Computed values

YAgAl4Ge2 [R-3m], (11-20) surface, 6.3 Å film by HSE06 (remark: doubtful) → theoretical band gap 0.26 eV
Al5P4Sb [#12] by AM05 → theoretical band gap 0.00 eV
Au3Ag2In [P-6m2], (11-20) surface, 4.4 Å film by HSE06 → theoretical band gap 0.00 eV
(100)-oriented SrCaSi4 surface [#119], thickness t = 10.8 Å by LDA → theoretical band gap 0.00 eV
CaMgCu [#189] by HSE06 → theoretical band gap 0.00 eV
La2TaNbO8 [#5] by optB88-vdW → theoretical band gap 3.58 eV
RbSn2Br5 [#140] by N12-SX → theoretical band gap 3.24 eV [measured: band gap 3.08 eV (powder, diffuse reflectance)]
Ti4Pt4AlInSb2 [#82] by revTPSS → theoretical band gap 0.80 eV